{"formula": "perovskite cesium calcium fluoride", "xc": "DFT-HSE06", "calculated least direct gap [eV]": 9.37}
{"formula": "Tl2MgSnTe4", "sg": "#121", "xc": "DFT-HSE06", "calculated least direct gap [eV]": 0.99}
{"formula": "NaLiGeO3", "sg": "#12", "xc": "DFT-HSE06", "calculated least direct gap [eV]": 6.02, "density [g/cm³]": 4.42, "energy above competing phases [meV/atom]": 53}
{"formula": "In2AlP3", "sg": "#119", "xc": "DFT-HSE06", "calculated least direct gap [eV]": 2.12, "density [g/cm³]": 4.06, "energy above competing phases [meV/atom]": 16}
{"formula": "Li3BeMnN4", "sg": "#111", "xc": "DFT-PBE", "calculated least direct gap [eV]": 0.10}
{"formula": "LiBeN", "sg": "#62", "xc": "DFT-HSE06", "calculated least direct gap [eV]": 4.11, "density [g/cm³]": 2.43, "energy above competing phases [meV/atom]": 88}
{"formula": "Fr3Ra2SbBr4", "sg": "#123", "xc": "DFT-HSE06", "calculated least direct gap [eV]": 0.62}
{"formula": "Rb3CuO3", "sg": "P-62m", "xc": "DFT-r2SCAN", "calculated least direct gap [eV]": 1.08}
{"formula": "Sr5Sn2As6", "sg": "#55", "xc": "r2SCANh", "calculated least direct gap [eV]": 0.85, "density [g/cm³]": 4.93}
{"formula": "EuMg(SO4)2", "sg": "#147", "xc": "DFT-r2SCAN", "calculated least direct gap [eV]": 2.14}
{"formula": "Cs6V2Br5F7", "sg": "P4mm", "xc": "r2SCAN+U", "calculated least direct gap [eV]": 1.30}
{"formula": "KAg2PS4", "sg": "#121", "xc": "DFT-HSE06", "calculated least direct gap [eV]": 3.06, "density [g/cm³]": 3.70, "energy above competing phases [meV/atom]": -19}
{"formula": "K2BeSnTe4", "sg": "I-42m", "xc": "DFT-HSE06", "calculated least direct gap [eV]": 1.68}
{"formula": "NaLiPb2F6", "sg": "P3", "xc": "DFT-HSE06", "calculated least direct gap [eV]": 6.12}
{"formula": "ThNF", "sg": "P4/nmm", "xc": "DFT-HSE06", "calculated least direct gap [eV]": 4.09, "density [g/cm³]": 9.19, "energy above competing phases [meV/atom]": -129, "experimental value": "ThNF (R-3m): band gap 3.0 eV (approximate experimental value)"}
{"formula": "KLiS", "sg": "P63/mmc", "xc": "DFT-HSE06", "calculated least direct gap [eV]": 3.83}
{"formula": "Cd2(CN2)Br2", "sg": "#12", "xc": "DFT-r2SCAN", "calculated least direct gap [eV]": 2.83}
{"formula": "Bi2OSe2", "sg": "#129", "xc": "DFT-HSE06", "calculated least direct gap [eV]": 1.13}
{"formula": "AlB2O4F", "sg": "#8", "xc": "DFT-HSE06", "calculated least direct gap [eV]": 7.37}
{"formula": "Ag2TeS3", "sg": "#9", "xc": "HSEsol", "calculated least direct gap [eV]": 2.21, "calculated band gap with spin-orbit coupling [eV]": 2.09, "density [g/cm³]": 5.35, "energy above competing phases [meV/atom]": -24}
{"formula": "Li2Eu2Be3F12", "sg": "#198", "xc": "DFT-r2SCAN", "calculated least direct gap [eV]": 1.70}
{"formula": "CN2S2Cl2", "sg": "Pbca", "xc": "rev-vdW-DF2", "calculated least direct gap [eV]": 1.17}
{"formula": "ZnBe4S5", "sg": "I-4", "xc": "DFT-r2SCAN", "calculated least direct gap [eV]": 4.11}
{"formula": "K3Ag2O4", "sg": "#12", "xc": "DFT-HSE06", "calculated least direct gap [eV]": 2.15, "density [g/cm³]": 3.65}